compound & symmetry & system & theory & remark & result & experiment \\
\hline
H4NF & P-43m & +4.5% shear strain between [110] and [001] & TPSS & - & calculated E$_g$^dir 6.894 eV & - \\
C2ClNO & P-1 & - & r2SCAN+D3(BJ)-ATM & - & calculated E$_g$ 3.7 eV & - \\
ordered Ba$_{0.5}$Ca$_{0.5}$HN & I4$_1$md & - & r²SCAN & - & average electron effective mass 0.34 m0 & - \\
TiO2 & C2/m & - & vdW-DF-C09 & - & V/N 12 Å3/atom & TiO2 (P42/mnm): volume 10.40 Å³/atom (diffraction) \\
cubic zirconium nitride & - & +3% uniaxial deformation along [111] & vdW-DF3-opt1 & - & V/N 12 Å3/atom & unstrained ZrN (Fm-3m): volume 11.99 Å³/atom (diffraction) \\
Pt$_3$SeS$_3$Te$_2$ & P3m1 & +2.4% (0001) biaxial strain, out-of-plane dimension fixed & r2SCAN+D3(BJ) & - & electronic density of states near the Fermi level (within about 0.2 eV) 0.370 states/eV per atom; ΔE vs. the undeformed cell 17.20 meV/atom; mean biaxial stress (tension positive) 5.305 GPa & - \\
Zn3STe2 & P3m1 & - & Stillinger-Weber (force field) & - & elastic modulus C$_{44}$ 25.58 GPa; Hill-averaged Poisson ratio 0.329; polycrystalline longitudinal elastic wave velocity v$_l$ 4.889 km s⁻¹; v$_t$ (polycrystal) 2.468 km s⁻¹; θ$_D$ from the mean sound velocity 279.9 K & - \\
K$_2$Na$_2$ZrSe$_4$ & C2/m & - & PBEsol & - & bulk elastic modulus 19 GPa & - \\
ordered Mg$_{0.25}$Zn$_{0.75}$S$_{0.5}$Te$_{0.5}$ & C2 & -0.8% uniaxial deformation along [100] & GW (G₀W₀@r2SCAN) & - & calculated E$_g$ 3.0 eV & - \\
CdPSe3 & R-3 & - & rVV10 & without LO-TO splitting & ω$_{max}$(Γ) 416 1/cm & - \\
ordered BeCd$_{0.5}$Zn$_{0.5}$Se$_2$ & Amm2 & - & HSE06 & - & calculated E$_g$^dir 2.844 eV & - \\
Sr$_2$SI$_2$ & P$\bar{3}$m1 & - & optB88-vdW & - & elastic modulus C$_{13}$ 11.27 GPa; elastic modulus C$_{33}$ 28.97 GPa; elastic modulus C$_{44}$ 7.10 GPa; Hill-averaged Poisson ratio 0.277 & - \\
Sr$_2$MgZnN & P4/mmm & - & MACE-MPA-0 (machine-learned potential) & without LO-TO splitting & ω$_{max}$(Γ) 436 1/cm & - \\
SrCu$_2$Si$_2$ & I4/mmm & - & r²SCAN & - & ab-plane electron-phonon resistivity at 300 K 11.80 μΩ·cm; 300 K lattice-scattering resistivity along c 7.779 μΩ·cm; EPC constant λ 0.298; electron mean free path at 300 K 12.71 nm & - \\
W$_4$Ni$_3$ & P6/mmm & lattice fixed to that of Ta$_4$Ni$_3$ & PBEsol & - & electronic density of states near the Fermi level (within about 0.2 eV) 1.271 states/eV per atom & - \\
La$_2$CoSi & R3m & - & PBEsol & - & electronic density of states near the Fermi level (within about 0.2 eV) 1.044 states/eV per atom; Fermi velocity averaged over the Fermi surface 2.211 10⁵ m/s; elastic modulus C$_{11}$ 42.95 GPa; elastic modulus C$_{12}$ 51.16 GPa; elastic modulus C$_{13}$ 11.19 GPa; elastic modulus C$_{33}$ 40.98 GPa & - \\
V$_2$Si & I4/mcm & - & r²SCAN & - & mass density 5.492 g/cm³; mean NN distance 2.450 Å; length of lattice vector a 5.712 Å; c-axis lattice parameter 4.817 Å; average of the 15 shortest interatomic distances from the V site 2.819 Å & V2Si (phase not stated): density 5.48 g/cm³ (288 to 298 K) \\
SiBr$_2$Cl & C2/m & at a pressure of 2 GPa & r2SCAN+D3(BJ) & without LO-TO splitting & ω$_{max}$(Γ) 603 1/cm & - \\
Ca$_3$SnGe$_2$Te$_6$ & P1 & - & PET-MAD-S 1.6 (machine-learned potential) & - & ΔH$_f$ -1.0 eV atom⁻¹ & - \\
LaGaZn & C2/m & - & HSE06 & - & V/N 23 Å3/atom & - \\
ordered InP$_{0.25}$As$_{0.5}$Sb$_{0.25}$ & P$\bar{4}$m2 & - & PBEsol & without LO-TO splitting & ω$_{max}$(Γ) 287 1/cm & - \\
TaVCu6Zn4 & I4/mmm & at 15 GPa & HSE06 & doubtful: it relaxed to a cell whose proportions differ from the given one's by over 8% & electronic density of states near the Fermi level (within about 0.4 eV) 0.329 states/eV per atom & - \\
Co$_3$NiMn$_4$ & Im$\bar{3}$m & - & MS0 & - & V/N 12 Å3/atom & - \\
Ag$_2$HgCl$_2$Br$_2$ & C2 & under +3.38% shear between [001] and [010] & GW (G₀W₀@r2SCAN) & - & calculated E$_g$^dir 2.954 eV & - \\